First-principles data

Compound  Space group  Case  Theory  Remark  Result  measured
orthorhombic Sc5Si2Bi  Fmmm  neutral silicon antisite on the bismuth site, 32-atom host supercell  PBEsol  -  density of states within about 0.4 eV of the Fermi level 1.205 states/eV per atom  -
tetragonal BaInAlTe4(101) surface  P4/nbm  8.1 Å thick film  PBEsol  -  electron affinity 3.97 eV  -
tetragonal Ti2MnFeRh2Al2  P-4m2  neutral rhodium monovacancy (site 1 of 2), 32-atom host supercell  r²SCAN+rVV10  doubtful  density of states within about 0.4 eV of the Fermi level 0.520 states/eV per atom; spin polarisation near the Fermi level -42.27 %; net spin moment of the cell 7.367 μB; largest spin moment on one atom 2.470 μB  -
tetragonal Sc2HfInC  P4/mmm  neutral hafnium antisite on the indium site, 30-atom host supercell  PBEsol  -  density of states within about 0.4 eV of the Fermi level 0.583 states/eV per atom  -
Mg2V3O8  C2/m  (100) surface, 4.9 Å film  HSE06  -  computed band gap 2.42 eV  -
tetragonal NbNi9Si2  P4/mmm  silver on the nickel site (site 1 of 4), 1 out of 36  r2SCAN  -  lattice constant a 3.585 Å; lattice constant c 10.38 Å; mean distance from the doped site to its 12 nearest neighbours 2.611 Å; change in volume per atom 1.422 %  -
monoclinic Pd2Au3Sn2(010) surface  C2/m  7.0 Å thick film  PBEsol  -  work function 4.57 eV  -
CaMgPd  Pnma  -  r2SCAN  -  density of states within about 0.4 eV of the Fermi level 0.392 states/eV per atom  -
anti-B-sesquioxide-type Mg3N2  -  neutral nitrogen monovacancy (site 2 of 3), 45-atom host supercell  MGGAC  -  net spin moment of the cell 1.006 μB; largest spin moment on one atom 0.062 μB  -
hexagonal Li2Ba2PSb  P-6m2  -  PET-OMat-S (machine-learned potential)  without LO-TO splitting  highest zone-center phonon 370 cm⁻¹  -
tetragonal Rb2PdH2(001) surface  I4/mmm  12.7 Å thick film  AM05  -  ionization energy 1.54 eV  -
orthorhombic CaNiIn2(001) surface  Cmcm  11.3 Å thick film  r2SCAN  -  surface energy 1.17 J/m²  -
tetragonal SnGe6Si  I-4  carbon on the germanium site (site 3 of 3), 1 out of 24  HSE06  -  computed widest gap near the Fermi level 0.515 eV; computed gap between filled and empty levels 0.515 eV  -
tetragonal Zr4RuRh(101) surface  P4/mmm  15.6 Å thick film  optB88-vdW  -  density of states within about 0.2 eV of the Fermi level 0.860 states/eV per atom  -
rhombohedral BN  -  neutral native boron interstitial, 64-atom host supercell  DD-r²SCANH  -  computed widest gap near the Fermi level 3.175 eV; computed gap between filled and empty levels 3.175 eV; net spin moment of the cell 1 μB; largest spin moment on one atom 0.300 μB  undoped BN (3-layer polytype, R3m): optical gap = 5.95 eV (8 K, micro-photoluminescence)
KFeMo2O8  P-3m1  -  vdW-DF2  -  largest spin moment on one atom 3.981 μB  -